According to HSE06@PBE, B1 OZn ((110) plane strained biaxially by -2%) has a calculated minimum direct band gap of 3.396 eV. In experiments on unstrained OZn (wurtzite, P63mc), the band gap is 3.4 eV (300 K).
At the PBE0 level, Al₄InN₆Sc (space group Cm, No. 8) shows a calculated minimum direct band gap of 4.965 eV.
At the SCAN level, S₄Se₄Sn₃Ti (space group Cm, No. 8) (under uniaxial strain of -1.5% in the [100] direction) shows a calculated minimum direct band gap of 0.369 eV.
According to HSE06@PBE, O₂Si (space group P1, No. 1) ((001) plane strained biaxially by -0.5%) has a calculated minimum direct band gap of 7.501 eV. Measurements on unstrained O2Si (P42/mnm) find an optical gap of 8.75 eV (single crystal, 290 K, optical absorption threshold).
At the HSE03 level, K₅NaS₃ (space group P6̄2m, No. 189) shows a calculated minimum direct band gap of 2.083 eV.
At the AM05 level, Sr2ZrSnO6 (space group P4/mmm) shows a calculated minimum direct band gap of 2.958 eV.
According to r2SCAN meta-GGA, BInN₂ (space group R3m, No. 160) (2 GPa) has a calculated minimum direct band gap of 1.195 eV.
At the HSE06@PBE level, AlGaO₃ (space group R3c, No. 161) shows a calculated minimum direct band gap of 6.152 eV. As measured, AlGaO3 (alloy, R-3c) has a band gap of 6.45 eV (film, XPS energy-loss onset).